Benchmark for DyCuOSe (P4/nmm)

Lattice constant a. Calculations give 3.857 Å with DFT-PBEsol. Experiment gives 3.885 Å (powder X-ray diffraction) and 3.896 Å.

Lattice constant c. Calculations give 8.574 Å with DFT-PBEsol. In the lab it is 8.709 Å, 8.753 Å and 8.701 Å (powder X-ray diffraction).